DFT results

| compound | symmetry | case | observed | functional | remark | result |
|---|---|---|---|---|---|---|
| WMoSe6 | P4/mmm | - | - | PET-MAD-S 1.6 (machine-learned potential) | - | shear modulus (Hill average) 25.07 GPa; Young's modulus (Hill average) 67.76 GPa; elastic constant C11 109.9 GPa; elastic constant C12 92.60 GPa; elastic constant C13 26.19 GPa; elastic constant C33 174.1 GPa |
| BaSrHfZrO6 | F-43m | +1% biaxial strain in the (001) plane | - | LDA | - | theoretical smallest direct gap 3.169 eV |
| GeSi8C | Imm2 | - | - | GFN1-xTB (tight binding) | - | bulk modulus 101 GPa |
| BiLuO3 | P3m1 | - | - | GW (G0W0 from PBE) | doubtful | theoretical band gap 2.45 eV |
| Ge3NbO8 | P-4m2 | - | - | WC | doubtful | density of states within about 0.4 eV of the Fermi level 0.205 states/eV per atom |
| α-CdIn2Se4 | - | - | band gap = 1.55 eV (photocurrent spectral response in a photoelectrochemical cell) | rev-vdW-DF2 | - | theoretical band gap 0.80 eV |
| α-PbO2-type TiO2 | - | +1% strain applied along the [001] axis | - | GFN1-xTB (tight binding) | - | energy relative to the unstrained cell 0.636 meV/atom; uniaxial stress, positive in tension 2.215 GPa |
| NdAu2Si2 | I4/mmm | - | - | PBEsol | not the ground state | energy of formation -0.68 eV per atom |
| LiSrGaP2 | I-4m2 | +1% strain applied along the [110] axis | - | SevenNet-l3i5 (machine-learned potential) | without LO-TO splitting | top optical phonon 416 cm⁻¹ |
| AgIn | Cmmm | - | - | PBEsol | - | density 9.227 g/cm³; mean distance to the nearest neighbour 2.836 Å; lattice constant a 3.090 Å; lattice constant b 5.453 Å; lattice constant c 4.756 Å; mean distance from the In site to its 10 nearest neighbours 3.006 Å |
| InAlN2 | P4/mmm | - | - | r2SCAN | without LO-TO splitting | top optical phonon 655 cm⁻¹ |
| InGa2P3 | P3m1 | - | - | PET-OMat-S+D3(BJ) (machine-learned potential) | - | bulk modulus 74 GPa |
| ScGa4AlN6 | P3m1 | - | - | PET-OMAD-S (machine-learned potential) | - | elastic constant C44 57.31 GPa; Poisson's ratio (Hill average) 0.302; longitudinal speed of sound in a polycrystal 7.358 km/s; transverse speed of sound in a polycrystal 3.922 km/s; elastic Debye temperature 575.0 K |
| rock-salt VC | Fm-3m | -0.8% biaxial strain in the (001) plane | unstrained VC (NaCl type, Fm-3m): band gap = 0 eV (a metal, no gap) | PBE | - | theoretical band gap 0.00 eV |
| NaO | P-62m | - | volume = 12.48 Å³/atom (diffraction) | PET-OMat-S (machine-learned potential) | - | volume 12.8 Å³ per atom |
| KNaCr2F8 | Immm | - | - | PBEsol | - | volume 14.4 Å³ per atom |
| Mn2STe | P21/m | - | - | SevenNet-0 (machine-learned potential) | - | volume 20.5 Å³ per atom |
| Ta2RuFe | P4/mmm | - | - | PBE | - | volume 15.2 Å³ per atom |
| Ho2GdAl2 | Pnnm | - | - | PBE+U | - | volume 25.9 Å³ per atom |
| IrNiSi4 | R-3m | at 2 GPa | - | PBEsol | - | volume 14.1 Å³ per atom |
| PtPdNi2 | I-4m2 | - | - | EAM (force field) | - | shear modulus (Hill average) 52.82 GPa; Young's modulus (Hill average) 145.8 GPa; elastic constant C11 233.5 GPa; elastic constant C12 187.0 GPa; elastic constant C13 182.0 GPa; elastic constant C33 255.2 GPa |
| RhCo | R-3m | (11-20) in-plane biaxial strain of -1% | - | PBEsol | - | lattice constant c 24.65 Å; density 11.21 g/cm³; mean distance to the nearest neighbour 2.466 Å; shortest distance from Co to its first shell of neighbours 2.390 Å; longest distance from Co to its first shell of neighbours 2.618 Å; strain normal to the (11-20) plane 0.668 % |
| AlB2-type TaB2 | P6/mmm | (0001) in-plane biaxial strain of +0.75% | - | PBEsol | - | density of states within about 0.2 eV of the Fermi level 0.322 states/eV per atom; mean Fermi velocity 8.848 10⁵ m/s; energy relative to the unstrained cell 1.728 meV/atom; mean in-plane stress, positive in tension 4.012 GPa |
| body-centered cubic Ti | - | - | volume = 17.68 Å³/atom (298 K, diffraction) | optB86b-vdW | - | volume 16.7 Å³ per atom |
| Mg3SeTe2 | Imm2 | (010) in-plane biaxial strain of +0.75% | - | HSE06@PBE | - | theoretical band gap 2.90 eV |
| PbCdSe2 | R3m | - | - | PET-OMat-S (machine-learned potential) | without LO-TO splitting | top optical phonon 172 cm⁻¹ |
| Mo4SeTe7 | P3m1 | +1.5% biaxial strain in the (0001) plane | - | LDA | - | energy relative to the unstrained cell 5.693 meV/atom; mean in-plane stress, positive in tension 2.475 GPa |
| β-Ge3N4 | P63/m | - | - | GLLB-SC | - | theoretical band gap 3.42 eV |
| AlBNAs | R3m | - | - | PET-MAD-S 1.6 (machine-learned potential) | - | lowest optical phonon at the zone centre (negative if imaginary) 170.6 cm⁻¹ |
| YCI | - | two-dimensional (2D) nanosheet, biaxially strained in plane by +2.4% | - | PBE | - | mean distance to the nearest neighbour 2.270 Å; height between the outermost atoms 6.818 Å; shortest distance from C to its first shell of neighbours 1.325 Å; longest distance from C to its first shell of neighbours 1.325 Å |
| Zr4PtZn | C2/m | - | - | WC | - | density of states within about 0.2 eV of the Fermi level 0.700 states/eV per atom |
| InGa4AlP6 | Cm | - | - | PBEsol | - | theoretical smallest direct gap 1.238 eV |